Simulation summary

According to DFT-PBE, Ba2MnF6 in Fm-3m has a density of 5.09 g/cm³, an energy above competing phases of 145 meV/atom and a cohesive energy of 4.85 eV/atom.
According to DFT-r2SCAN, Th2ReOs3 in P63/mmc has a formation energy of -0.23 eV per atom.
At the DFT-PBE level, TlSe-type InGaSe2 in I4/mcm shows a magnetic moment of 0.00 μB per atom.
At the DFT-r2SCAN level, tetragonal ZrTi₂AuN in P4/mmm, No. 123 shows a density of 8.68 g/cm³, a cohesive energy of 5.77 eV/atom and a states at Fermi level of 0.46 per eV per atom.
At the DFT-PBE level, LiLuF4 in I41/a shows a magnetic moment of 0.00 μB per atom.
According to DFT-r2SCAN, rhombohedral Ag₃Sb₄O₁₃ in R3m, No. 160 has a density of 6.20 g/cm³, an energy above competing phases of 109 meV/atom and a cohesive energy of 3.80 eV/atom.
At the DFT-r2SCAN level, orthorhombic NaVCl₃ in Cmcm, No. 63 shows a volume of 24.6 Å³ per atom.
According to DFT-HSE06, Ba2LaNbO6 in P21/c has a volume of 16.1 Å³ per atom. As measured, Ba2LaNbO6 (C2/m) has a volume of 15.61 Å³/atom (300 K, diffraction).
At the DFT-r2SCAN level, LiCr2VO6 in R3 shows a largest atomic moment of 2.27 μB, a magnetisation of 0.00 T and a lead of parallel spins over the best other order of -1 meV per magnetic atom.
At the DFT-HSE06 level, orthorhombic ZrSnS₃ in Pnma, No. 62 shows a computed band gap of 1.52 eV. Experiment gives it a band gap of 1.21 eV (powder, optical measurement).
At the DFT-r2SCAN level, tetragonal Mn₂IrGe in P4/mmm, No. 123 shows a magnetic moment of 0.00 μB per atom.
According to DFT-PBE, monoclinic TmNi₂B₂ in C2/c, No. 15 has a formation energy of -0.58 eV per atom.
According to r2SCAN+U, monoclinic Ba₂CoSi₂O₇ in C2/c, No. 15 has a largest atomic moment of 2.52 μB, a magnetisation of 0.00 T and a lead of parallel spins over the best other order of -3 meV per magnetic atom.
According to DFT-PBE, tetragonal Mn₂TeO₆ in P4₂/mnm, No. 136 has a magnetic moment of 0.00 μB per atom.
At the DFT-r2SCAN level, RbTaS3 in P63mc shows a density of 4.48 g/cm³, an energy above competing phases of 23 meV/atom and a cohesive energy of 4.80 eV/atom.
According to DFT-r2SCAN, tetragonal Li₂SrCa₂ in I4/mmm, No. 139 has a density of 1.61 g/cm³, an energy above competing phases of 101 meV/atom, a cohesive energy of 1.74 eV/atom and a states at Fermi level of 0.60 per eV per atom.